First-principles data

At the DFT-PBEsol level, the CoAg(11-20) surface (P-6m2) (5.3 Å film) shows a D(E) averaged from about 0.2 eV below to about 0.2 eV above E_F of 1.083 states/eV per atom, a spin polarization near the Fermi level of -66.42 % and a largest atomic spin magnetic moment of 1.843 Bohr magnetons.
At the DFT (LDA) level, VMoN2 (P63/mmc) shows a D(E) averaged from about 0.2 eV below to about 0.2 eV above E_F of 0.432 states/eV per atom.
According to RPBE, the (111) surface of Pd (Fm-3m) (11.2 Å film) has a D(E) averaged from about 0.2 eV below to about 0.2 eV above E_F of 2.192 states/eV per atom.
According to PW91, the (100) surface of LaAu2Si2 (I4/mmm) (6.6 Å film) has a D(E) averaged from about 0.2 eV below to about 0.2 eV above E_F of 0.518 states/eV per atom.
According to DFT-r2SCAN, CuO (cupric oxide) (P42/mmc) has a D(E) averaged from about 0.2 eV below to about 0.2 eV above E_F of 0.548 states/eV per atom and a ⟨v_F⟩ of 2.994 10⁵ m/s.
According to DFT-PBE, a nanosheet of Sn3Ge3H2 has a D(E) averaged from about 0.2 eV below to about 0.2 eV above E_F of 0.035 states/eV per atom.
According to DFT-PBE, Pt3Ge (C2/m) (remark: doubtful) has a D(E) averaged from about 0.2 eV below to about 0.2 eV above E_F of 0.245 states/eV per atom.
According to DFT-r2SCAN, the (11-20) surface of WMo6 (R-3) (5.9 Å film) has a D(E) averaged from about 0.2 eV below to about 0.2 eV above E_F of 0.944 states/eV per atom.
According to DFT-PBEsol, GeSi2C2Sn (Cm) has a D(E) averaged from about 0.2 eV below to about 0.2 eV above E_F of 0.114 states/eV per atom.
At the DFT-r2SCAN level, the Ti2V2CN(100) surface (C2/m) (6.8 Å film) shows a D(E) averaged from about 0.2 eV below to about 0.2 eV above E_F of 0.657 states/eV per atom, a spin polarization near the Fermi level of 5.40 % and a largest atomic spin magnetic moment of 1.393 Bohr magnetons.
At the PBE+rVV10L level, a nanosheet of mackinawite (iron(II) sulfide) (P4/nmm) (5 layers) (remark: doubtful) shows a D(E) averaged from about 0.2 eV below to about 0.2 eV above E_F of 0.534 states/eV per atom.
According to rev-vdW-DF2, the (110) surface of rock-salt InP (Fm-3m) (9.7 Å film) has a D(E) averaged from about 0.2 eV below to about 0.2 eV above E_F of 0.551 states/eV per atom.
According to DFT-r2SCAN, the Re2C(10-10) surface (P63/mmc) (7.4 Å film) has a D(E) averaged from about 0.2 eV below to about 0.2 eV above E_F of 0.542 states/eV per atom.
According to optB86b-vdW, the bcc tungsten(111) surface (6.4 Å film) has a D(E) averaged from about 0.2 eV below to about 0.2 eV above E_F of 0.943 states/eV per atom.
According to DFT-PBEsol, the (110) surface of BaHg (Pm-3m) (11.6 Å film) has a D(E) averaged from about 0.2 eV below to about 0.2 eV above E_F of 0.849 states/eV per atom.
At the RPBE+D3 level, the Lu2Al2GeSi(100) surface (Imm2) (4.0 Å film) shows a D(E) averaged from about 0.2 eV below to about 0.2 eV above E_F of 0.787 states/eV per atom.
At the DFT-PBE level, AlNbN2 (R-3m) shows a D(E) averaged from about 0.2 eV below to about 0.2 eV above E_F of 0.228 states/eV per atom.
At the optB88-vdW level, a sheet of ScNbS4 (P2/m) (3 layers) shows a D(E) averaged from about 0.2 eV below to about 0.2 eV above E_F of 0.120 states/eV per atom.
According to DFT-PBE, the D019 MoCo3(10-10) surface (13.3 Å film) has a D(E) averaged from about 0.2 eV below to about 0.2 eV above E_F of 0.827 states/eV per atom, a spin polarization near the Fermi level of -28.18 % and a largest atomic spin magnetic moment of 1.424 Bohr magnetons.
Experiment gives Co0.5Pd0.5 (alloy, Fm-3m) an ordered moment of 1.97 μB (for Co, magnetic diffuse neutron scattering). According to DFT-PBEsol, CoPd (R-3m) has a D(E) averaged from about 0.2 eV below to about 0.2 eV above E_F of 1.098 states/eV per atom, a ⟨v_F⟩ of 3.564 10⁵ m/s, a spin polarization near the Fermi level of -74.06 % and a largest atomic spin magnetic moment of 1.982 Bohr magnetons.
According to PBE+D3(BJ), a nanosheet of ZrSnS2Se2 (P2/m) (2 layers) (remark: doubtful) has a D(E) averaged from about 0.2 eV below to about 0.2 eV above E_F of 0.145 states/eV per atom.
According to DFT-PBEsol, the HfTaNb2N4(11-20) surface (P3m1) (7.5 Å film) has a D(E) averaged from about 0.2 eV below to about 0.2 eV above E_F of 0.614 states/eV per atom.
At the DFT-PBEsol level, the MoRu3(0001) surface (P63/mmc) (8.6 Å film) shows a D(E) averaged from about 0.2 eV below to about 0.2 eV above E_F of 1.024 states/eV per atom.
At the DFT (LDA) level, the Zr2SiGe(100) surface (Pmn21) (5.7 Å film) shows a D(E) averaged from about 0.2 eV below to about 0.2 eV above E_F of 0.419 states/eV per atom.